Computed values

O4RuTa (space group Cmmm) was studied in r²SCAN, where its bulk modulus equals 249 GPa.

SrTm2Se4 (space group Pnma) was studied in r2SCAN+rVV10, where its bulk modulus equals 61 GPa.

BeGeN2 (space group Pna2_1) was studied in r²SCAN, where its bulk modulus equals 208 GPa.

Within r2SCAN+rVV10, Cu2Ga2SeTe3 (space group C2) is found to have a bulk modulus of 61 GPa.

Sr3TiO5 (space group P4/ncc) was studied in r²SCAN, where its bulk modulus equals 46 GPa.

Bi3C7Cs (space group Pc) was studied in r2SCAN+rVV10, where its bulk modulus equals 53 GPa.

Au2InLa2 (space group P4/mbm) was studied in r2SCAN+rVV10, where its bulk modulus equals 77 GPa.

Within r²SCAN, As2Rh2Tl (space group P4/nmm) is found to have a bulk modulus of 73 GPa.

Within r2SCAN+D4, Ti2Nb4N3Cl5F (space group Pc) is found to have a bulk modulus of 46 GPa.

Within r²SCAN, MoTe2O7 (space group P21/c) is found to have a bulk modulus of 30 GPa.

CN2Re7 (space group P-6m2) was studied in r²SCAN, where its bulk modulus equals 389 GPa.

Ti3C2N (space group P4/nmm) was studied in r²SCAN, where its bulk modulus equals 273 GPa.

Within r²SCAN, MgAuGa (space group Pnma) is found to have a bulk modulus of 88 GPa.

HfMg2O6Ti (space group R3) was studied in r2SCAN+U, where its bulk modulus equals 166 GPa.

Within r²SCAN, BaSc4Ru3Ge (space group P4/nmm) is found to have a bulk modulus of 74 GPa.

trirutile iron(II) tantalate was studied in r2SCAN+U, where its bulk modulus equals 206 GPa.

Within r2SCAN+U, Ge8Ni8O48SeTe7 (space group P312) is found to have a bulk modulus of 160 GPa.

Rb4Ag3Cl10 (space group I4/mmm) was studied in r2SCAN+rVV10, where its bulk modulus equals 33 GPa.

orthorhombic lanthanum gallate (space group Pnma) was studied in r2SCAN+U, where its bulk modulus equals 180 GPa. When LaGaO3 (Pnma) is measured, the bulk modulus is 172 GPa (isothermal equation of state from diffraction to 2.2 GPa).

Within r²SCAN, CdHfNi4 (space group F-43m) is found to have a bulk modulus of 186 GPa.

Within r²SCAN, KLiAu (space group P4/nmm) is found to have a bulk modulus of 16 GPa.

Within r2SCAN+rVV10, As6Ge4O24Zn (space group R-3) is found to have a bulk modulus of 90 GPa.

Within r2SCAN+rVV10, C4IrYb3 (space group C2/m) is found to have a bulk modulus of 94 GPa.

Within r²SCAN, Y3Pd (space group Pnma) is found to have a bulk modulus of 54 GPa.

Within r2SCAN+rVV10, MgAl2SiSb4 (space group I-4) is found to have a bulk modulus of 53 GPa.

Within r²SCAN, Re5W3Zr4 (space group Pm) is found to have a bulk modulus of 251 GPa.

Ag2Au2Ta3 (space group I4/mmm) was studied in r²SCAN, where its bulk modulus equals 166 GPa.

Within r²SCAN, yttrium tetraboride (space group P4/mbm) is found to have a bulk modulus of 184 GPa. Experiment gives it a bulk modulus of 185 GPa (powder, high-pressure X-ray diffraction).

CuGa2Rh (space group P2_1) was studied in r2SCAN+rVV10, where its bulk modulus equals 161 GPa.

CsBiTe2 (space group P-3m1) was studied in r2SCAN+rVV10, where its bulk modulus equals 29 GPa.

orthorhombic silver chromate was studied in r²SCAN, where its bulk modulus equals 66 GPa. Experimentally, it has a bulk modulus of 52 GPa (powder, 295 K, X-ray diffraction in a diamond-anvil cell to 3.5 GPa).

Within r2SCAN+D4, AsHgSb (space group R3m) is found to have a bulk modulus of 17 GPa.